First-principles data

Calculations on ordered Ga0.75Al0.25P [P-4m2, #115] with LDA yield a computed E_g^dir of 1.490 eV.
Calculations on TiIrMgAl [F-43m, #216] with HSE06 yield a computed E_g^dir of 1.845 eV.
Calculations on ordered Cd0.8Hg0.2S [I-4m2, #119] with HSE06 yield a computed E_g^dir of 1.675 eV.
With mBEEF, we obtain for Ca4N2ClI [R-3m, #166] a computed E_g^dir of 2.928 eV.
With r2SCAN+D3(BJ)-ATM, we obtain for In7PAs6 [R3m, #160] a computed E_g^dir of 0.240 eV.
With HSE06, we obtain for Cu2HgGeTe2SSe [Cm, #8] (uniaxial [001] strain of +2.4%) (remark: doubtful) a computed E_g^dir of 0.501 eV.
Calculations on Mg2Zn3S4Te [R3m, #160] (+0.75% (0001) biaxial strain) with HSE06 yield a computed E_g^dir of 1.195 eV, an elastic strain energy of 0.922 meV/atom and an average in-plane normal stress (+ tensile, − compressive) of 0.853 GPa.
Calculations on Na2YBiO4 [P2/m, #10] with HSE12 yield a computed E_g^dir of 3.721 eV, a hole effective mass (harmonic mean over directions) of 0.969 m_0, a G_VRH of 48.26 GPa, an aggregate Young's modulus Y (VRH) of 121.8 GPa, a Poisson's ratio (Hill) of 0.261 and a v_L (polycrystal) of 5.032 km/s.
With HSE06, we obtain for K2TlTaSe4 [I-42m, #121] (-2.4% (001) biaxial strain) a computed E_g^dir of 2.878 eV.
Calculations on LiGaSeS [I212121, #24] with HSEsol yield a computed E_g^dir of 3.688 eV.
With HSE06, we obtain for K2AgSbO4 [I-4, #82] (-1% (001) biaxial strain) a computed E_g^dir of 2.545 eV, an elastic strain energy of 0.406 meV/atom and an average in-plane normal stress (+ tensile, − compressive) of -0.305 GPa.
Experimentally, unstrained ZrS3 (ZrSe3 type, P21/m) has a smallest direct gap of 2.57 eV (single crystal, E perpendicular to b, optical absorption). With HSE06+D3, we obtain for ZrS3 (zirconium trisulphide) [P21/m, #11] (uniaxial [100] strain of -2%) a computed E_g^dir of 2.088 eV, an elastic strain energy of 3.082 meV/atom and an applied uniaxial stress (σ > 0 for tension) of -2.280 GPa.
With HSE06, we obtain for B3AlP3Sb [Cm] a computed E_g^dir of 1.011 eV.
Calculations on Ag2Bi2O2SSe [P4mm] with HSE06 yield a computed E_g^dir of 1.583 eV.
Calculations on GaAl3AsSb3 [R3m, #160] with r2SCAN+SOC yield a computed E_g^dir of 0.406 eV.
Calculations on LaYO4 [Cm, #8] with vdW-DF-cx yield a computed E_g^dir of 3.726 eV.
Calculations on α-strontium metasilicate (under biaxial strain of +3.6% in the (001) plane, other dimensions fixed) with GW (G0W0@PBEsol) yield a computed E_g^dir of 6.838 eV.
In experiments on unstrained WSe2 (2H, P63/mmc), the smallest direct gap is 1.78 eV (single crystal, 117 K, A exciton series limit, n = 2 to 5, thickness above 200 nm, exciton absorption series). With TASK, we obtain for 2H-tungsten(IV) selenide (uniaxial [0001] strain of -3%) a computed E_g^dir of 1.648 eV.
Calculations on γ-H2CdO2 with evGW@r2SCAN yield a computed E_g^dir of 4.656 eV.
With LDA, we obtain for Rb2SeCl6 [Fm-3m] a computed E_g^dir of 2.522 eV.
Calculations on RbKSeS [P3m1] with PBEsol yield a computed E_g^dir of 1.375 eV.
With GW (G0W0@r2SCAN), we obtain for BiSbSSe2 [P3m1, #156] a computed E_g^dir of 0.648 eV.
Calculations on KLuSe2 [P-3m1, #164] (+1% (10-10) biaxial strain) with r2SCAN+D3(BJ)-ATM+SOC yield a computed E_g^dir of 2.710 eV.
Calculations on SrMg2TeO6 [R-3, #148] (at 2.5 gigapascals) with DD-RSH-CAM yield a computed E_g^dir of 7.480 eV.
Calculations on In2Ga2P3As [P3m1] with HSE03 yield a computed E_g^dir of 1.030 eV.
With HSE06, we obtain for RuPSe [P21/c] (+1.5% biaxial strain in the (001) plane) a computed E_g^dir of 1.566 eV, an elastic strain energy of 9.329 meV/atom and an average in-plane normal stress (+ tensile, − compressive) of 6.048 GPa.
In the lab, unstrained MgSe (zincblende, F-43m) shows a band gap of 4.0 eV. Calculations on B4 magnesium selenide (uniaxial [1-100] strain of +2.25%) with MGGAC yield a computed E_g^dir of 4.232 eV.
As measured, HfO2 (monoclinic, P21/c) has a smallest direct gap of 5.61 eV (powder, 300 K, diffuse reflectance). Calculations on polar orthorhombic hafnium(IV) oxide [Pca21, #29] with HSE06 yield a computed E_g^dir of 6.300 eV.
In the lab, unstrained AgInSe2 (I-42d) shows a band gap of 1.18 eV. With r2SCANh, we obtain for chalcopyrite AISe (under biaxial strain of +1.5% in the (110) plane, other dimensions fixed) a computed E_g^dir of 0.958 eV, an elastic strain energy of 4.346 meV/atom and an average in-plane normal stress (+ tensile, − compressive) of 1.609 GPa.
With r²SCAN, we obtain for CdBe4S2Se3 [R3m, #160] a computed E_g^dir of 2.741 eV.
Calculations on GaAlN2 [R3m] (at 6 GPa) with DD-r2SCANH yield a computed E_g^dir of 4.872 eV.
Calculations on GeTiO4 [Cc, #9] (+2% (100) biaxial strain) with PBEsol yield a computed E_g^dir of 4.404 eV.